Calculated properties

Compound	Symmetry	System	measured	Theory	Remark	Result
Au4B4TeSSe6	P1	-	-	BEEF-vdW	-	hole mass (harmonic mean over directions) 0.378 m_e
SrYLuF8	C2/c	-	-	r2SCAN	doubtful	hole mass (harmonic mean over directions) 5.511 m_e
carbon bisulfide	P4₂/mnm, tetragonal	-	-	vdW-DF-cx	doubtful	hole mass (harmonic mean over directions) 0.973 m_e
GaAl₄As₂Sb₃	I-4m2, tetragonal	ε_biax = -1% in the (001) plane	-	PBEsol	-	hole mass (harmonic mean over directions) 0.165 m_e; energy relative to the unstrained cell 1.534 meV/atom; mean in-plane stress, positive in tension -0.915 GPa
Zn3InAlS6	R3	-	-	PBEsol	-	hole mass (harmonic mean over directions) 0.623 m_e
As₄Se₂S₃	C2/c, monoclinic	uniaxially strained by -3.6% along [100]	-	MGGAC	-	hole mass (harmonic mean over directions) 0.475 m_e; median energy of the optical transitions 4.831 eV
MgVI₄ (magnesium vanadium iodide)	P2/m, monoclinic	-	-	vdW-DF-cx	-	hole mass (harmonic mean over directions) 2.460 m_e; largest spin moment on one atom 2.790 μB
C₁₆H₈N₂	P-1, triclinic	at 3 GPa	-	LDA	-	hole mass (harmonic mean over directions) 2.064 m_e
C₁₀H₉N₃	P-1, triclinic	at 1 GPa	-	rVV10	-	hole mass (harmonic mean over directions) 2.812 m_e
WMoS₃Se	-	freestanding sheet	-	GFN1-xTB (tight binding)	doubtful	hole mass (harmonic mean over directions) 1.332 m_e
Ba2SrSn2O7	I4/mmm	at 10 GPa	-	PBEsol	doubtful	hole mass (harmonic mean over directions) 2.347 m_e
CsRb3P2Br10	Pmm2	-	-	PBEsol	-	hole mass (harmonic mean over directions) 1.699 m_e
BeGa₂Te₄ (beryllium gallium telluride)	I-4, tetragonal	ε_biax = -1% in the (001) plane	-	PBEsol+D3(BJ)	-	hole mass (harmonic mean over directions) 0.226 m_e
PbZnSSe	P6₃mc, hexagonal	-	-	r2SCAN	-	hole mass (harmonic mean over directions) 0.649 m_e
Si2H4O2SSe	Pc	-	-	optB88-vdW	-	hole mass (harmonic mean over directions) 3.115 m_e
Cu2O	Pn-3m	-	hole mass 0.7 m_e (cuprite, single crystal, 1.2 K, magneto-absorption up to 32 T with exciton level fit)	PBEsol+D3	-	hole mass (harmonic mean over directions) 0.811 m_e